First-principles data

- Li2Ga3AsTe4 in Cmc21: r2SCAN+rVV10 volume 27.8 A^3/atom
- Cu3PS4 in I-42m: r2SCAN volume 17.2 A^3/atom [expt.: Cu3PS4 (Pmn21): volume 17.52 Å³/atom (diffraction)]
- AlSi3O2N4H in Amm2: r2SCAN volume 9.9 A^3/atom
- Be3TeSe2 in Cc: r2SCAN+rVV10 volume 18.8 A^3/atom
- Zr2CN in P63/mmc: r2SCAN volume 12.8 A^3/atom
- PrNdW2N6 in P21/m: r2SCANh volume 16.2 A^3/atom
- Hf2Ni2AlAs in I-42d: r2SCAN volume 16.7 A^3/atom
- Cu2BeTiSe4 in P-42m: r2SCAN volume 21.5 A^3/atom
- Pb4TiGe3O12 in R3m: r2SCAN volume 16.9 A^3/atom
- Sr3WO6 in I41/a: r2SCAN+U volume 14.3 A^3/atom
- Ca2Mn3O8 in R-3m: HSE06 volume 11.5 A^3/atom [expt.: Ca2Mn3O8 (C2/m): volume 11.53 Å³/atom (diffraction)]
- ZnGeN2 in I-42d: r2SCAN+rVV10 volume 11.2 A^3/atom [expt.: ZnGeN2 (Pna21): volume 11.40 Å³/atom (diffraction)]
- TiCu3 in P4/nmm: r2SCAN volume 12.8 A^3/atom
- HgPtTe2Cl2 in P-3m1: r2SCAN+rVV10 volume 26.4 A^3/atom
- GaAl2N3 in I-4m2: HSE06 volume 10.7 A^3/atom
- Cs3AsTe3 in P21/c: r2SCAN+rVV10 volume 45.7 A^3/atom
- Sr3TiSb in P4/nmm: r2SCAN volume 40.3 A^3/atom
- oxygen difluoride in Aea2: HSEsol volume 20.5 A^3/atom
- SrCa3Al2Ge2O12 in Pm: r2SCAN+rVV10 volume 10.4 A^3/atom
- Y3RuO6 in R-3: r2SCAN volume 13.0 A^3/atom
- Sr3CaB8O16 in Pba2: r2SCAN volume 11.9 A^3/atom
- Ba16CuZn3Ga4N16 in P-1: optB86b-vdW volume 22.1 A^3/atom
- sodium erbium fluoride in P3: r2SCAN volume 11.6 A^3/atom
- platinum disulfide in P-3m1: vdW-DF-cx volume 17.6 A^3/atom [expt.: volume 18.26 Å³/atom (diffraction)]
- (NH4)2K10NaZn6RhF28 in P1: r2SCAN+rVV10 volume 12.6 A^3/atom
- potassium cadmium trichloride in Pnma: r2SCAN+rVV10 volume 25.1 A^3/atom
- MgAgSb in F-43m: r2SCAN volume 24.6 A^3/atom [expt.: MgAgSb (I-4c2): volume 22.27 Å³/atom (diffraction)]
- CsKSn2O3 in R-3m: r2SCAN+rVV10 volume 23.6 A^3/atom
- Cs8AuTl3In8 in R-3c: r2SCAN volume 45.1 A^3/atom
- Ba2Fe4OS5 in P21: r2SCAN volume 22.3 A^3/atom
- CuNi2O4 in Fd-3m: r2SCAN volume 9.5 A^3/atom
- TaNb6Al in R-3m: r2SCAN volume 17.8 A^3/atom